Simulation summary

At the r2SCAN level, cubic ordered Ta0.75Nb0.25 (Fm-3m) shows a DOS near EF (about ±0.4 eV) of 1.243 states/eV per atom. At the r2SCAN+D3(BJ) level, chlorine on the oxygen site (Cl_O) in O1-CoO2 (P-3m1) (sublattice concentration 1/18) shows a lattice parameter a of 2.803 Å, a unit-cell edge length c of 4.653 Å, a mean dopant–neighbour distance over the 3 closest atoms of 2.237 Å and a change in cell volume per atom of 10.47 %. At the PBEsol level, hexagonal Pd2Si (P-62m) shows an E_f of -0.76 eV/atom. Experiment gives it a formation enthalpy of -240 kJ/mol, or -0.828 eV/atom (298 K). According to PBE, phosphorus on the silicon site (P_Si) in cubic Si4Ge3C (P-43m) (sublattice concentration 1/16) has a DOS near EF (about ±0.4 eV) of 0.151 states/eV per atom. At the MACE-MPA-0 (machine-learned potential) level, cubic BaPbAlTaO6 (F-43m) shows a transverse acoustic velocity vT in polycrystalline form of 3.229 km s⁻¹ and a Debye temperature from elastic constants of 457.3 K. According to r2SCAN+rVV10, a freestanding sheet of alpha-SnO (P4/nmm) (N = 2 layers) has an avg. NN distance rNN of 2.221 Å, a vertical height h between the lowest and highest atoms of 7.180 Å and an average layer-to-layer distance of 4.840 Å. According to PBE, LaNi2SnSi (I4mm) has a lattice parameter a of 4.273 Å and a unit-cell edge length c of 10.27 Å. According to PBEsol, a neutral vacancy on the silicon sublattice (V_Si) in orthorhombic tridymite (SiO2) (C2221) (36-atom simulation cell, Si-rich chemical potentials) (remark: doubtful) has an energy of formation of 14.81 eV. According to HSE06@PBE, a freestanding sheet of tetragonal SnF4 (I4/mmm) (N = 2 layers) has a theoretical E_gap of 6.02 eV. According to r2SCAN, a neutral vacancy on the cadmium sublattice (V_Cd) (4-fold site) in rhombohedral CsCd4As3 (R-3m) (32 atoms/cell) has an average nearest-neighbor outward relaxation at the defect site of 0.032 Å and a maximum atomic displacement in the host lattice of 0.349 Å. According to LDA, bismuth on the tellurium site (Bi_Te) (6-fold site) in a sheet of Sb2Te3 (with 4.76% bismuth and -0.5% equibiaxial strain in the sheet plane) has a theoretical widest gap in the density of states around EF of 0.552 eV and a theoretical energy gap between occupied and unoccupied states of 0.000 eV. According to PBE+D3(BJ), a freestanding sheet of monoclinic BiSbTe3 (P2/m) (thickness 1 layer) has an IP of 5.08 eV. At the PBEsol level, a neutral native phosphorus interstitial (P_i) in monoclinic Ga2AlN2P (Cm) (24 atoms/cell) shows a maximum atomic displacement in the host lattice of 0.761 Å. At the rev-vdW-DF2 level, cubic Nb6AlAu (Pm-3) shows an E_f of -0.16 eV/atom. According to PBEsol, the (11-20) trigonal HfMoCN surface (P3m1) (5.9 Å slab) has a surface energy γ of 2.88 J/m^2. At the PBE level, the (110) surface of SiGe (Imm2) (10.3 Å film, hydrogen-capped) shows an IP of 4.52 eV. At the PW91 level, the (010) surface of IrNiGe2 (P21/m) (3.6 Å film) shows a DOS near EF (about ±0.2 eV) of 0.661 states/eV per atom. According to HSE06, a freestanding sheet of rhombohedral InSe (R3m) (N = 3 layers) has a CBM depth below vacuum of 4.35 eV. Experimentally, InSe (layered, R3m) has an electron affinity of 4.45 eV (few layers). According to PBEsol, Lu2MgS4 thiospinel has a mean atomic volume of 22.9 Å³/atom. Experiment gives it a volume of 23.44 Å³/atom (diffraction). At the MS2 level, a neutral vacancy on the silicon sublattice (V_Si) (site 3 of 7) in monoclinic ordered Ge0.3Si0.7 (Cm) (30-atom simulation cell, Si-rich chemical potentials) (remark: doubtful: it includes the strain energy of another functional's geometry) shows an energy of formation of 4.36 eV. According to PBEsol, the (0001) C40 CrSi2 surface (10.6 Å slab) (remark: doubtful: it includes the strain energy of another functional's geometry) has a surface energy γ of 2.14 J/m^2. According to optB88-vdW, barium on the strontium site (Ba_Sr) in cubic SrSi2 (P4132) (sublattice concentration 1/16) (remark: doubtful: it includes the strain energy of another functional's geometry) has an energy of substitution of -0.03 eV. According to LDA, a freestanding sheet of monoclinic Sn2S2SeTe (Cm) (N = 2 layers) (remark: doubtful) has an E_vac − EF of 5.72 eV. At the PBEsol level, zirconium on the titanium site (Zr_Ti) in monoclinic TiTaSi4 (P2/c) (Zr doping level: 16.7%) shows a lattice parameter a of 4.785 Å, a lattice constant b of 8.591 Å, a unit-cell edge length c of 4.787 Å, a mean dopant–neighbour distance over the 10 closest atoms of 2.728 Å and a change in cell volume per atom of 1.428 %. At the PBEsol level, the (010) monoclinic MgV2O6 surface (C2/m) (3.5 Å slab) (remark: doubtful: it includes the strain energy of another functional's geometry) shows a surface energy γ of 0.36 J/m^2. According to PBE, L10 NiPd (P4/mmm) (remark: without LO-TO splitting) has a highest-frequency Γ mode without LO–TO splitting of 237 cm⁻¹. At the PBE level, the (11-20) surface of Ga2AlP2As (P3m1) (5.9 Å film) shows an IP of 5.40 eV. According to PBE, trigonal Ba3TiNb2O9 (P-3m1) has a mean atomic volume of 13.8 Å³/atom. At the HSE06@PBE level, a (110) slab of ZrSnS4 (around 8 Å thick, {100} surface in the parent cubic setting) shows an IP of 6.76 eV. At the WC level, the (001) rock-salt TiC surface (Fm-3m) (6.4 Å slab) shows a DOS near EF (about ±0.2 eV) of 0.194 states/eV per atom. At the SevenNet-0 (machine-learned potential) level, monoclinic ordered Ta0.5Nb0.5N (Pc) shows a Voigt–Reuss–Hill shear modulus of 146.8 GPa, an E_VRH of 382.7 GPa, a frequency of the highest optical mode at Γ in the computed cell of 535.2 cm⁻¹, a mixing energy relative to NbN and TaN in the I41md structure of -6.247 meV per atom, an isotropic Poisson ratio (VRH) of 0.303 and an isotropic aggregate VP of 6.766 km s⁻¹. According to PW91, carbon on the nitrogen site (C_N) (next to 3 Al and 1 In) in trigonal In3GaAl2N6 (P3m1) (sublattice concentration 1/18) (remark: doubtful: the moment doesn't fit the electron count, so bands are partly filled on this k-mesh) has a net spin magnetization integrated over the cell of 0.645 Bohr magnetons and a largest on-site spin moment of 0.058 Bohr magnetons.